Computed values

Task: estimate the DFT-r2SCAN result for NaInNb(PO4)3 (space group R3c).
Answer: shear modulus 44 GPa and Young's modulus 115 GPa

In experiments on O4WZn (P2/c), the thermal conductivity is 3.17 W/(m K) (along b, 300 K, steady-state longitudinal heat flow) and the thermal conductivity is 4.54 W/(m K) (along c, 300 K, steady-state longitudinal heat flow).
Task: estimate the DFT-r2SCAN result for monoclinic O4WZn.
Answer: lattice thermal conductivity along a at 300 K by the Boltzmann equation in r2SCAN 4.17 W/(m K), lattice thermal conductivity along b at 300 K by the Boltzmann equation in r2SCAN 2.60 W/(m K), lattice thermal conductivity along c at 300 K by the Boltzmann equation in r2SCAN 6.37 W/(m K), free path beyond which half of the heat is carried at 300 K by the Boltzmann equation in r2SCAN 12.1 nm, mean lattice thermal conductivity with one isotope of each element at 300 K by the Boltzmann equation in r2SCAN 4.41 W/(m K) and share of the heat-carrying phonons' scattering that is by four-phonon collisions at 300 K by the Boltzmann equation in r2SCAN 8.0 %

Q: What does DFT-r2SCAN give for the (10-12) BeNi3Sc2 surface (space group P6_3/mmc) (no spin)?
A: The work function is 3.24 eV.

Q: What does r²SCAN+rVV10 give for the (0 1 1) BiCaO3 surface (space group P2_1/c)?
A: The ionization energy is 4.31 eV.

As measured, HoFeO3 (Pnma) has a formation enthalpy of -1364 kJ/mol (298.15 K, solid-state electrochemical cells and DSC).
Task: estimate the r²SCAN+U result for HoFeO3 (space group Pnma).
Answer: formation energy -2.91 eV per atom

Task: estimate the HSE06 with spin-orbit coupling where it matters, over all directions result for S2Si (space group P2_1/c) (carriers: electrons).
Answer: electron effective mass 0.68 electron masses

Task: estimate the DFT-r2SCAN result for the (1 0 2) GePd5Sb surface (space group P4/mmm).
Answer: work function 4.68 eV

Task: estimate the DFT-PBEsol result for C3Cr2Ta2 (space group C2/m) (wavelength: 633, thickness: 10).
Answer: mean absorption of a small sphere in water from 400 to 700 nm 13.0 μm² per μm³, mean absorption of a small sphere in water from 700 to 1350 nm 3.9 μm² per μm³ and mean ε2 of the transitions between bands from 800 to 2500 nm 48.2

Task: estimate the DFT-HSE06 result for O3PdSr2 (space group C2/c).
Answer: computed band gap 2.33 eV

Task: estimate the DFT-r2SCAN result for AgAlGeO4 (space group R3c).
Answer: hydrostatic piezoelectric coefficient 1.2 pC/N, least principal strain coefficient in a field along the polar axis -2.32 pC/N, largest piezoelectric shear coefficient 9.1 pC/N and largest coupling of a shear thickness vibration 5.4 %

Q: What does DFT-r2SCAN give for the (211) surface of Y2Au2In (space group P4/mbm)?
A: The surface energy is 1.11 J/m².

Task: estimate the DFT-r2SCAN result for Mg2O3V (space group P-3m1).
Answer: formation energy -2.73 eV per atom

Task: estimate the DFT-r2SCAN result for La6Rh3Pd (space group R3).
Answer: bulk modulus 55 GPa

Task: estimate the DFT-r2SCAN result for CdZn2Te3 (space group Cc).
Answer: magnetic moment 0.00 μB per atom

Task: estimate the DFT-r2SCAN result for B3NbW (space group Cmcm).
Answer: magnetic moment 0.00 μB per atom

Q: What does DFT-r2SCAN give for the (0001) As2CaCd2 surface (space group P-3m1)?
A: The surface energy is 0.51 J/m².